First-principles data

MoS$_2$Se$_2$V [R3m] / r2SCAN+D3(BJ) / V/N: 18.9 A^3/atom
RuCo2NiPtAl5 [Amm2] / r2SCAN meta-GGA / V/N: 12.5 A^3/atom
C$_6$HfTa$_6$V$_2$ [Immm] / PET-MAD-S 1.6 (machine-learned potential) / V/N: 12.5 A^3/atom
NiPSbZr$_2$ [P6$_3$/mmc], ε$_{biax}$ = +1.2% in the (0001) plane / MACE-MPA-0 (machine-learned potential) / V/N: 18.6 A^3/atom
Nb$_5$Si$_3$ [I4/mcm], external pressure of 8 GPa / HSE06 hybrid DFT / V/N: 15.4 A^3/atom; vs expt.: Nb5Si3 (I4/mcm) at ambient pressure: volume 15.91 Å³/atom (diffraction)
rhombohedral CoLaO$_3$, ε$_{biax}$ = -0.5% in the (0001) plane / PET-OMat-S (machine-learned potential) / V/N: 11.4 A^3/atom; vs expt.: unstrained CoLaO3 (Pm-3m): volume 11.15 Å³/atom (diffraction)
Nb$_5$PdTaTi [Immm] / PET-MAD-S 1.6 (machine-learned potential) / V/N: 17.4 A^3/atom
C$_2$H$_6$Se$_6$ [P2$_1$/c] / HSE06+D3(BJ) / V/N: 18.0 A^3/atom
AuO$_2$Sr [C2/m] / MS-B86bl / V/N: 16.4 A^3/atom
Mg2Au3Ag4 [C2/m], at 10 GPa / MS-PBEl / V/N: 15.9 A^3/atom
C10H2CuF12O4 [P-1], at 4 GPa / r2SCAN+D3(BJ)-ATM / V/N: 9.7 A^3/atom; vs expt.: C10H2CuF12O4 (P-1) at ambient pressure: volume 12.02 Å³/atom (100 K, diffraction)
CsH$_8$Pd$_2$Rb$_3$ [P-4], external pressure of 1 GPa / DFT-LDA / V/N: 18.7 A^3/atom
L12 Pd$_3$Ti, ε$_{biax}$ = -2% in the (111) plane / optPBE-vdW / V/N: 14.8 A^3/atom; vs expt.: unstrained Pd3Ti (Pm-3m): volume 13.94 Å³/atom (diffraction)
Li2TeF6 [P-31c] / SevenNet-0 (machine-learned potential) / V/N: 12.7 A^3/atom
Br$_5$Cs$_2$Li$_2$Na [P-1] / DFT (PBEsol) / V/N: 33.0 A^3/atom
AuCu$_3$Sn$_4$ [C2/m], ε$_{biax}$ = -0.8% in the (100) plane / r2SCAN meta-GGA / V/N: 19.5 A^3/atom
BiCd$_2$O$_6$Sc [R3] / HSE06 hybrid DFT / V/N: 13.0 A^3/atom
CoGe$_2$Pt$_2$Ti [P-6m2], external pressure of 3 GPa / PET-OMat-S (machine-learned potential) / V/N: 14.6 A^3/atom
As1 Cd2 Cs1 Rb1 Sb1 [P4mm, no. 99] / DFT (PBEsol) / V/N: 32.0 A^3/atom
SiBr4 [I-43m] / SevenNet-l3i5+D3(BJ) (machine-learned potential) / V/N: 39.3 A^3/atom; vs expt.: SiBr4 (P21/c): volume 33.91 Å³/atom (147 K, diffraction)
In4AlN3As2 [Cm], -2% uniaxial strain along [010] / PET-OMat-S (machine-learned potential) / V/N: 19.0 A^3/atom
Pb$_2$Sc$_6$SnZn$_6$ [C2/m], external pressure of 9 GPa / MACE-MPA-0 (machine-learned potential) / V/N: 18.0 A^3/atom
AuCuNi$_6$ [P2/m] / DFT (PBEsol) / V/N: 11.4 A^3/atom
Ir2AlInO8 [P-1] / PET-OMat-S (machine-learned potential) / V/N: 11.1 A^3/atom